Experiment gives TiNi2Sn (Fm-3m) a volume of 14.11 Å³/atom (diffraction). PET-OMat-S (machine-learned potential) predicts that TiNi2Sn (space group Fm-3m) has a V/N of 14.3 Å³/atom.
HSE12s+SOC gives Y2InGaN4 (space group Amm2) a lowest zone-center optical phonon frequency (negative if imaginary) of 73.38 cm⁻¹.
HSE06 gives Ti2NiAg (space group P4/mmm) a DOS within ~0.2 eV of EF of 1.019 states/eV per atom and a ⟨vF⟩ of 3.235 10⁵ m/s.
rMGGAC predicts that Mg2AgInS4 (space group Cm) has a theoretical Eg of 1.50 eV.
PET-OMat-S+D3(BJ) (machine-learned potential) gives InGa3Te2Se2 (space group R3m) (biaxially strained by +0.5% in the (0001) plane) an E(ε) − E(0) of 0.343 meV/atom and an average in-plane stress (tensile positive) of 0.385 GPa.
HSE06 predicts that SrMgAgAl2 (space group Imm2) (remark: doubtful: it includes the strain energy of another functional's geometry) has an E_f of -0.23 eV per atom.
In experiments on unstrained Fe3Ga (Fm-3m), the ordered moment is 2.5 μB (for Fe). optB86b-vdW predicts that D019 Fe3Ga (biaxially strained by -1.6% in the (10-10) plane) has a DOS within ~0.2 eV of EF of 0.806 states/eV per atom, a spin polarization around the Fermi energy of 21.70 % and a maximum site-projected spin moment of 2.062 μB.
EAM (force field) gives PtAgCu2 (space group I4/mmm) a G_VRH of 44.87 GPa, an E_VRH of 121.8 GPa, a second-order elastic constant C11 of 193.6 GPa, a second-order elastic constant C12 of 111.0 GPa, a second-order elastic constant C13 of 131.0 GPa and a second-order elastic constant C33 of 151.9 GPa.
HSE06 gives MgCd3S3Se (space group P3m1) (external pressure of 2 GPa) a lowest zone-center optical phonon frequency (negative if imaginary) of 32.05 cm⁻¹.
r2SCAN gives AlBNP (space group P3m1) (under uniaxial strain of -3% in the [1-100] direction) a lowest zone-center optical phonon frequency (negative if imaginary) of 192.4 cm⁻¹, a directionally averaged lattice thermal conductivity κL at 300 K of 233.2 W/mK, an in-plane (⊥ c) lattice thermal conductivity at 300 K of 275.7 W/mK, a lattice thermal conductivity κL along c at 300 K of 148.2 W/mK and an average κL at 300 K (isotopically pure) of 239.4 W/mK.
PBEsol+SOC gives AuCrS2 (space group R-3m) a net spin moment of 0.00 Bohr magnetons per atom.
When BaBiSe3 (P212121) is measured, the volume is 30.14 Å³/atom (diffraction). r2SCAN gives BaBiSe3 (space group C2/m) a V/N of 34.8 Å³/atom.